Simulation summary

DFT (PBEsol) predicts that LiSr3IrO6 [R-3c] (+1% biaxial strain in the (0001) plane) has a volume per atom of 13.6 Å^3/atom. HSE06@PBE predicts that trigonal CdZnS2 [P3m1] (+2% isotropic strain within the (0001) plane) has a computed E_g of 2.43 eV. hybrid DFT (HSE06) gives orthorhombic Cs2PbO3 [Cmcm] a computed E_g of 2.93 eV. GW (G0W0 from PBE) gives CuAu-ordered Ga2AsP (+1% isotropic strain within the (001) plane) a computed E_g of 1.15 eV. Experiment gives unstrained Ga2AsP (alloy, F-43m) a band gap of 2.0 eV (300 K). PW91 predicts that a 2D sheet of GeBiSbS4 (remark: doubtful) has an E_vac − E_VBM of 5.85 eV. DFT (PBEsol) predicts that orthorhombic In3GaSb3As [Amm2] has a computed E_g of 0.00 eV. DFT (PBEsol) predicts that La2CoZrO6 [P4/mmm] has a volume per atom of 12.5 Å^3/atom. DFT (PBEsol) gives MnCoPtNi [Pmmm] (+3% biaxial strain in the (001) plane) (remark: doubtful) a (001) out-of-plane strain of -2.352 %. DFT (PBEsol) gives orthorhombic TaTiN2 [Amm2] a density of electronic states g(E) within roughly 0.4 eV on either side of the Fermi level of 0.527 states/eV per atom and a max. atomic spin moment m_s of 0.159 μB. DFT (PBEsol) predicts that rhombohedral AlBN2 [R3m] has a computed minimum direct band gap of 3.824 eV. DFT (r2SCAN) predicts that hexagonal Zn4CoGaO7 [P63/mmc] has a magnetization M of 0.31 μB/atom. MACE-MPA-0 (machine-learned potential) predicts that IrPtNiAl3 [P4mm] has a G_VRH of 57.33 GPa, a Young's modulus (Voigt–Reuss–Hill average) of 157.5 GPa, a C11 of 259.7 GPa, a C12 of 169.7 GPa, a C13 of 196.1 GPa and a C33 of 224.1 GPa.